Calculated properties

| Compound | Space group | Case | Method | Remark | Computed VBM–CBM gap [eV] | measured |
|---|---|---|---|---|---|---|
| antifluorite potassium sulfide | - | on the r2SCAN+rVV10 structure | HISS | - | 3.80 | - |
| marcasite-type ruthenium diphosphide | - | - | HSE06+D3 | - | 1.01 | optical gap 0.8 eV (298 K) |
| spinel iron orthogermanate | - | - | BLYP | - | 0.00 | optical gap 2.3 eV (spinel, single crystal, approximate, optical absorption edge) |
| spinel LiTi2O4 | - | - | GGA-PBE | - | 0.00 | - |
| half-Heusler titanium cobalt antimonide | - | - | HSE06 hybrid DFT | - | 1.44 | - |
| In6S7 | P21/m | on the r2SCAN structure | PBEsol-1/2 | - | 1.01 | band gap 0.64 eV (single crystal, electrical conductivity and Hall coefficient against temperature) |
| olivine lithium nickel phosphate | - | - | B3LYP | - | 5.22 | optical gap 5.1 eV (powder, main absorption edge in diffuse reflectance) |
| nickel phosphorus trisulfide | C2/m | - | GGA-PBEsol | - | 0.40 | optical gap 1.8 eV (roughly, the onset of absorption above weak d–d peaks, between 10 and 400 K, by spectroscopic ellipsometry, on a single crystal) |
| InSb2Se4Br | C2/m | on the r2SCAN+rVV10 structure | an optimally tuned hybrid with spin-orbit coupling | - | 1.52 | band gap 1.35 eV (UV-vis diffuse reflectance) |
| Nd2Ti2O7 | P21 | - | HSE06+D3 | 4f levels left out | 4.59 | - |
| rock-salt PbTe | Fm-3m | - | DFT-LDA | - | 0.57 | band gap 0.3 eV (298 K) |
| Pb2(VO)3(SeO3)5 | Pnma | - | r²SCAN+rVV10 | - | 1.78 | Pb2(VO)3(SeO3)5 (orthorhombic): band gap 3.14 eV |
| colquiriite LiCAF | - | - | r²SCAN+D3 | - | 8.89 | optical gap 11.07 eV (VUV absorption edge at 112 nm) |
| orthorhombic ZnGeN2 | Pna21 | - | HSE06 hybrid DFT | - | 3.29 | band gap 3.2 eV |
| Ba3Bi2TeO9 | P-3c1 | on the r2SCAN structure | DD-RSH-CAM with spin-orbit coupling | - | 2.86 | - |
| La2O2Te | I4/mmm | - | r²SCAN+rVV10, corrected for spin-orbit coupling | - | 2.26 | - |
| α-lithium iodate | - | - | HSEsol | - | 5.12 | band gap 4.43 eV (experimental indirect gap at room temperature) |
| NiTa2O6 | P42/mnm | - | r²SCAN+rVV10 | - | 2.76 | - |
| NaB15 | Imma | on the r2SCAN structure | mTASK | - | 0.19 | - |
| copper iron selenide | P-42m | - | r²SCAN0 | - | 2.38 | - |
| tetragonal scheelite bismuth vanadate | I4_1/a | - | HSE06, corrected for spin-orbit coupling | - | 3.20 | - |
| mercuric sulfate | Pmn2_1 | - | HSEsol | - | 3.29 | band gap 4.13 eV (298 K, UV-Vis-NIR transmittance) |
| Na3Li(SO4)2·6H2O | R3c | - | PBE0 | - | 7.78 | - |
| NaYTe4O10 | P4_2/nbc | on the r2SCAN structure | G0W0@r²SCAN | - | 5.35 | - |
| chromium tetraphosphide | C2/c | - | MS2 | - | 0.29 | - |
| YCd4O(BO3)3 | Cm | on the r2SCAN structure | QSGW with the vertex | - | 5.39 | - |
| zinc-blende ZnSe | F-43m | - | r2SCAN meta-GGA | - | 1.86 | band gap 2.58 eV (sphalerite, at Γ) |
| PbFeO(BO3) | Pnma | - | r²SCAN0 | - | 4.81 | - |
| Cr7C3 | Pnma | - | vdW-DF3-opt2 | - | 0.00 | Cr7C3 (phase not stated): band gap 0 eV (metallic, no gap) |
| KSbSe2 | P-1 | on the r2SCAN+rVV10 structure | G0W0@HSE06 | - | 2.65 | - |
| NaBO2 | R-3c | - | HSE06 hybrid DFT | - | 5.91 | - |
| calcium zinc oxysulfide | P6_3mc | - | PBE0 | - | 4.66 | band gap 3.7 eV (hexagonal) |